Computed values

1. monoclinic GaAs3O9 [P21/c]: hybrid DFT (HSE06) theoretical band gap 4.76 eV
2. rhombohedral yttrium niobium oxide YNb3O6 [R-3]: hybrid DFT (HSE06) theoretical band gap 1.03 eV
3. tetragonal radium hafnium nitride RaHfN2 [P4/nmm]: DD-RSH-CAM with spin-orbit coupling theoretical band gap 2.30 eV
4. Ba4Bi2O [I4mm]: DFT (r2SCAN) theoretical band gap 0.92 eV
5. K2PbSi3O9 [P63/m]: hybrid DFT (HSE06) theoretical band gap 4.27 eV
6. Zn4TiGe2SiN8 [P2]: hybrid DFT (HSE06) theoretical band gap 3.79 eV
7. Li31Cu(CN2)16 [I-42m]: DFT (r2SCAN) theoretical band gap 2.85 eV
8. tetragonal Mo3HSF23 [P42mc]: hybrid DFT (HSE06) theoretical band gap 4.93 eV
9. monoclinic Sr2TmSbO6 [P21/c]: DFT (r2SCAN) (remark: 4f levels left out) theoretical band gap 4.70 eV
10. rhombohedral lead lutetium titanium oxide PbLu15Ti16O56 [R-3m]: DFT (r2SCAN) theoretical band gap 1.07 eV
11. hexagonal titanium tungsten carbide Ti2WC3 [P63/mmc]: DFT (r2SCAN) theoretical band gap 0.00 eV
12. orthorhombic copper dinitrate (Cu(NO3)2) [Cmc21]: r2SCAN+U+rVV10 theoretical band gap 2.10 eV
13. orthorhombic yttrium actinium selenide YAcSe3 [Cmcm]: DD-r2SCANH with spin-orbit coupling theoretical band gap 1.68 eV
14. monoclinic Cs11Sb3O13 [Pm]: hybrid DFT (HSE06) theoretical band gap 1.96 eV
15. trigonal Fe9Ni2Ga intermetallic [P-3m1]: DFT (r2SCAN) theoretical band gap 0.00 eV
16. MgZn4O5 [Cmc21]: hybrid DFT (HSE06) theoretical band gap 2.99 eV [expt.: Mg0.2Zn0.8O (wurtzite, P63mc): band gap 3.58 eV (film, 300 K, UV-Vis transmittance and reflectance)]